Computed values

crystal, symmetry, case, theory, remark, calculated E_g [eV], experiment
GeTeSe, P1, -, r²SCAN+rVV10, -, 0.34, -
Y0.625Ca0.375TiO3, "Pnma, no. 62", randomly mixed alloy, DFT-HSE06, -, 1.29, -
Mg3ZnSe4, "P-43m, no. 215", -, r²SCAN+rVV10, -, 2.79, -
Gd0.875Y0.125AlO3, "Pnma, no. 62", randomly mixed alloy, DFT-HSE06, -, 6.87, -
wurtzite-derived Zn2PN3, -, -, DFT-r2SCAN, -, 3.12, "band gap 4.2 eV (powder, N K-edge X-ray emission and absorption spectroscopy)"
BaMn4O8, I4/m, -, DFT-r2SCAN, -, 0.00, -
CaSn0.875Zr0.125O3, "Pnma, no. 62", randomly mixed alloy, DFT-HSE06, -, 4.51, -
AgSbBr4, C2/c, -, r²SCAN+rVV10, -, 2.25, -
PdP3, "Im-3, no. 204", -, DFT-r2SCAN, -, 0.00, -
Ba0.875Sr0.125Cu2O2, "I4_1/amd, no. 141", randomly mixed alloy, DFT-HSE06, -, 2.64, -
TaNb11, "Immm, no. 71", -, DFT-r2SCAN, -, 0.00, -
CdGe0.875Si0.125P2, "I-42d, no. 122", randomly mixed alloy, DFT-HSE06, -, 1.79, -
(V0.25Cr0.75)2O3, "R-3c, no. 167", randomly mixed alloy, DFT-HSE06, -, 2.78, -
CaMo0.5Se0.5O4, "I4_1/a, no. 88", randomly mixed alloy, DFT-HSE06, -, 5.17, -
Al4C2.625Si0.375, "R-3m, no. 166", randomly mixed alloy, DFT-HSE06, "The cell didn't keep the structure that is given, since its atoms lie 0.31 Å (rms) from their sites, so its values are those of a distorted form", 1.40, -
Sr2Ag2NiO2Se2, "I4/mmm, no. 139", -, DFT-r2SCAN, -, 0.66, -
HfSTe, P-3m1, random alloy, DFT-HSE06, -, 0.64, -
Ge0.875Pb0.125Se, "Pnma, no. 62", randomly mixed alloy, DFT-HSE06, -, 1.44, -
Zn0.875Pt0.125O, P63mc, random alloy, DFT-HSE06, "The cell didn't keep the structure that is given, since its atoms moved up to 1.1 Å from their sites, so its values are those of a distorted form", 1.18, -
CuAl0.5Ga0.5Se2, I-42d, random alloy, DFT-HSE06, -, 1.75, "undoped CuAl0.5Ga0.5Se2 (alloy): band gap 2.21 eV (single crystal, 10 K, from A exciton series, wavelength-modulated reflectivity)"
CaV0.875Ti0.125O3, "Pnma, no. 62", randomly mixed alloy, DFT-HSE06, -, 1.77, -
Lu0.65Bi0.35VO4, I41/a, random alloy, DFT-HSE06, -, 3.64, -
Ge0.929Si0.071O2, "P4_2/mnm, no. 136", randomly mixed alloy, DFT-HSE06, -, 3.92, -
Cd0.5Mg0.5GeAs2, I-42d, random alloy, DFT-HSE06, -, 1.03, -